Calculated properties

Calculations on the point defect Ca_La (20-fold site) in hexagonal Co4LaB in P6/mmm (site fraction 1/6) with PBEsol yield a density of states within about 0.4 eV of the Fermi level of 1.138 states/eV per atom, a spin polarisation near the Fermi level of -53.50 %, a net spin moment of the cell of 20.6 μB and a largest spin moment on one atom of 1.679 μB. With PBE0, we obtain for orthorhombic Li3ClI2 in Imm2 a theoretical widest gap near the Fermi level of 5.852 eV and a theoretical gap between filled and empty levels of 5.852 eV. Calculations on the (110) surface of CoPd4Al5 in P4/mmm (4.2 Å film) with PBEsol yield a work function of 4.87 eV. Calculations on a sheet of 2H-WS2 in P63/mmc (2 layers) with LDA yield an ionization energy of 5.22 eV. In the lab, WS2 (R3m) shows an ionisation energy of 5.74 eV (film, 1 layer). Calculations on the neutral point defect Se_S (site 3 of 7) in trigonal Mo3TaS7Se in P3m1 (48-atom supercell) with HSE06+D3(BJ) yield a density of states within about 0.4 eV of the Fermi level of 0.150 states/eV per atom. With PBEsol, we obtain for Mg6La2Ge3 in P-62m a lowest optical phonon at the zone centre (negative if imaginary) of 80.79 cm⁻¹. Calculations on a tetragonal CuAg2(100) slab in P4/nmm (9.9-Å-thick slab) with HSE06 yield a density of states within about 0.2 eV of the Fermi level of 0.212 states/eV per atom. Calculations on a tetragonal Sr2Ca2SbBiO(100) slab in I4mm (9.5-Å-thick slab) with vdW-DF3-opt2 yield an ionization energy of 2.99 eV. Calculations on a monoclinic LaRb2CsF6(010) slab in C2/m (7.0-Å-thick slab) with HSE06 yield an electron affinity of 1.02 eV. Calculations on a hexagonal PbHgSr(11-20) slab in P6_3mc (5.0-Å-thick slab) with rev-vdW-DF2 yield a theoretical smallest direct gap of 0.182 eV. Calculations on the neutral point defect v_Zn (site 2 of 3) in tetragonal InZn3Au4 in P4/mmm (32-atom supercell) with r²SCAN yield a density of states within about 0.4 eV of the Fermi level of 0.265 states/eV per atom. With rev-vdW-DF2, we obtain for the (010) surface of Pt2GeBi in Pbcm (10.9 Å film) a density of states within about 0.2 eV of the Fermi level of 0.494 states/eV per atom. With r2SCAN+D3(BJ), we obtain for an atomically thin sheet of monoclinic SnNbSe4 in C2/m (1L) a mean distance to the nearest neighbour of 2.627 Å, a height between the outermost atoms of 3.108 Å, a lattice constant a of 3.658 Å and a lattice constant b of 6.705 Å. With HSE06, we obtain for a tetragonal Rh3Ir(100) slab in I4/mmm (7.6-Å-thick slab) a work function of 5.38 eV. Calculations on Ni substituting for Cu (site 3 of 4) in Ag2Cu4Al in R3m (25% Ni) with r²SCAN yield a density of states within about 0.4 eV of the Fermi level of 0.448 states/eV per atom and a spin polarisation near the Fermi level of -29.53 %. With PBEsol, we obtain for a monoclinic VAlO4(001) slab in C2/m (12.1-Å-thick slab) a theoretical band gap of 2.13 eV. Calculations on the neutral point defect v_Se (2-fold site) in triclinic GaSeS in P1 (supercell size: 36 atoms, reference: pure elements) with PET-MAD-S 1.6+D3(BJ) (machine-learned potential) yield a formation energy of 0.91 eV. With PBEsol, we obtain for the (001) surface of GdRu2B2 in Fddd (9.7 Å film) a work function of 3.60 eV. Calculations on Pt2Pd2Ni5 in C2/m with PBEsol yield a shortest distance between two atoms of 2.499 Å. With r²SCAN, we obtain for orthorhombic Cu8Au5Pd in Cmmm a formation energy of -0.04 eV per atom. Calculations on a vanadium-on-tungsten substitution (site 1 of 5) in orthorhombic MoW5Ta in Fmm2 (dopant: V, 10%) with vdW-DF2 yield a density of states within about 0.4 eV of the Fermi level of 0.508 states/eV per atom. With PBEsol+DMFT, we obtain for sodium incorporated on the cobalt sublattice in Co2B in I4/mcm (1 out of 16) a largest lasting moment of a d shell in the paramagnet of 0.502 μB and a largest instantaneous moment of a d shell of 1.512 μB. With r2SCAN+SOC, we obtain for a neutral W vacancy in a sheet of NbWS2Te2 (36-atom cell, from the pure elements) (remark: doubtful: it includes the strain energy of another functional's geometry) a formation energy of 2.94 eV. Calculations on an orthorhombic Ga2Zn2Cu7(010) slab in Imm2 (5.4-Å-thick slab) with r²SCAN yield a work function of 4.44 eV. With HSE12, we obtain for orthorhombic MoWS2Se2 in Pmc2_1 a theoretical smallest direct gap of 2.030 eV and a hole mass (harmonic mean over directions) of 0.743 m_e. Experiment gives MoWS2Se2 (alloy, P63/mmc) an optical gap of 1.74 eV (nanostructure, UV-Vis absorbance). Calculations on orthorhombic NiCuFe2Nb6 in Fmm2 with r²SCAN yield a volume of 15.8 Å³ per atom. Calculations on a tetragonal Al5NiCo2(100) slab in I4mm (5.9-Å-thick slab) with HSE06 (remark: doubtful: it includes the strain energy of another functional's geometry) yield a surface energy of 1.51 J/m². Calculations on La2Se3S in Imm2 with MACE-MPA-0+D3(BJ) (machine-learned potential) yield a transverse speed of sound in a polycrystal of 1.992 km/s and an elastic Debye temperature of 219.3 K. Calculations on a hexagonal Al3Au2RhHf3(10-10) slab in P-62m (11.5-Å-thick slab) with PET-MAD-S 1.6 (machine-learned potential) yield a surface energy of 2.08 J/m². Calculations on rhombohedral ReCsF6 in R-3 with PBEsol yield a volume of 18.8 Å³ per atom. When it is measured, the volume is 18.11 Å³/atom (diffraction). Calculations on the point defect Be_Ir in trigonal SnIr in P-3m1 (site fraction 1/18) with PBEsol yield a density of states within about 0.4 eV of the Fermi level of 0.461 states/eV per atom. With SevenNet-0 (machine-learned potential), we obtain for rhombohedral Co9Y2Lu in R-3m an elastic constant C44 of 32.16 GPa, a highest zone-centre vibration of the computed cell of 274.0 cm⁻¹, a Poisson's ratio (Hill average) of 0.371, a longitudinal speed of sound in a polycrystal of 4.235 km/s, a transverse speed of sound in a polycrystal of 1.917 km/s and an elastic Debye temperature of 264.8 K.